Simulation summary

compound  symmetry  case  functional  remark  result  experimental value
YScIn2N4  R-3m, #166  -4.5% axial strain in the [11-20] direction  r2SCAN  -  strain energy 26.47 meV/atom; axial stress under uniaxial loading (tensile positive) -15.32 GPa  -
TaNb6N7  R-3, #148  pressurized to 3 GPa  r2SCAN  -  dilatation ΔV/V -0.945 %  -
HfSSe  -  atomically thin sheet  HSE06+SOC  -  theoretical energy band gap 1.42 eV  -
ordered Ge0.25Si0.75  P21/m, #11  -  PBE  without LO-TO splitting  top zone-centre optical mode 487 1/cm  Ge0.25Si0.75 (diamond-type random alloy, Fd-3m): highest zone-centre phonon = 502 cm⁻¹ (film, 300 K, Raman scattering)
CdVO3  Cmcm, #63  -  r2SCAN  -  electron band mass 0.88 m₀  -
MgPbO2  P4mm, #99  -  HSE06@PBE  -  theoretical energy band gap 2.67 eV  -
ordered MoS0.5Se1.5  P3m1, #156  +1% isotropic strain within the (0001) plane  PET-OMAD-S+D3(BJ) (machine-learned potential)  -  strain energy 2.817 meV/atom; half-trace of the in-plane stress tensor (compression negative) 2.438 GPa  -
hexagonal MoTe2  -  +2% isotropic strain within the (0001) plane  LDA  -  average volume per atom 24.4 A^3/atom  unstrained MoTe2 (P63/mmc): volume = 24.96 Å³/atom (diffraction)
Ca3AsBr3  Pm-3m, #221  -  PBEsol  -  ρ 3.584 g/cc; average nearest-neighbor distance ⟨dNN⟩ 2.931 angstrom; unit cell dimension a 5.862 angstrom; mean bond length between the Br site and its 4 nearest neighbours 2.931 angstrom  a = 5.91 Å
MnS  Fm-3m, #225  pressurized to 2 GPa  PBEsol  -  ρ 4.923 g/cc; average nearest-neighbor distance ⟨dNN⟩ 2.448 angstrom; d_min(Mn–any atom) 2.448 angstrom  MnS (α, cubic, Fm-3m) at ambient pressure: density = 4 g/cm³ (298 K)
In2AuSb3  Imm2, #44  -  r2SCAN  without LO-TO splitting  top zone-centre optical mode 166 1/cm  -
cubic perovskite CsCaCl3  Pm-3m  -  HSE06  -  theoretical energy band gap 7.12 eV  -